DFT results

## WTiRh₆ [P-6m2, hexagonal]
vdW-DF2 results
mean density of states in a window of roughly ±0.2 eV centred on EF: 0.721 states/eV per atom

## Cd₂HgZnS₄ [P3m1, trigonal]
DFT-PBEsol results
frequency of the lowest Γ-point optical mode (negative values denote imaginary frequencies): 25.46 cm^-1

## ScCu2Si2 [Fmmm]
DFT-r2SCAN results
calculated bandgap energy: 0.0 eV

## BaSrF₄ [P4/mmm, tetragonal], 1:1 superlattice
DFT (LDA) results
calculated bandgap energy: 6.4 eV

## LuO₂ [P-1, triclinic], in the unit cell of LaO₂
PET-MAD-S 1.6 (machine-learned potential) results
remark: doubtful: a control may not isolate what it is meant to, or may not be quite as described
frequency of the lowest Γ-point optical mode (negative values denote imaginary frequencies): -91.84 cm^-1

## BaScCuTe₃ [Cmcm, orthorhombic]
DFT (LDA) results
ΔEf: -1.2 eV/atom

## ReO3-type CaHfF₆
DFT-PBEsol results
remark: without LO-TO splitting
ω_max(Γ): 633 cm^-1

## Ga₃AlP₃N [Pmm2, orthorhombic]
r2SCAN+SOC results
mean atomic volume: 17 Å³/atom

## CdZnTe₂ [R3m, rhombohedral]
GW (G0W0@r2SCAN) results
calculated smallest direct gap: 1.832 eV

## AlPS₂Se₂ [P1, triclinic]
DFT-r2SCAN results
incompressibility: 25 GPa

## Sr₃Ca₃SiS₈ [R-3m, rhombohedral]
rev-vdW-DF2 results
mean atomic volume: 26 Å³/atom

## La3YS6 [P3m1], -1.5% biaxial strain in the (11-20) plane
r2SCAN50 results
calculated bandgap energy: 5.4 eV

## SrTe [P63/mmc]
revPBE0 results
calculated smallest direct gap: 3.660 eV
experiment: SrTe (Fm-3m): smallest direct gap = 3.6 eV (optical spectroscopy)

## Hf₂TiVN₂ [Pm, monoclinic]
SevenNet-l3i5 (machine-learned potential) results
Hill shear modulus: 80.23 GPa
isotropic Young's modulus in the Voigt–Reuss–Hill (VRH) scheme: 212.6 GPa
isotropic Poisson ratio (VRH): 0.325
aggregate compressional wave velocity VP: 5.558 km/s
S-wave velocity of the polycrystalline material: 2.832 km/s
Debye temperature derived from elastic moduli: 397.9 K

## chalcopyrite copper indium telluride, -3% uniaxial deformation along [100], cell otherwise fixed
DFT-r2SCAN results
remark: without LO-TO splitting
ω_max(Γ): 181 cm^-1

## NaBe₄As₃ [R-3m, rhombohedral]
MS1 results
mean atomic volume: 16 Å³/atom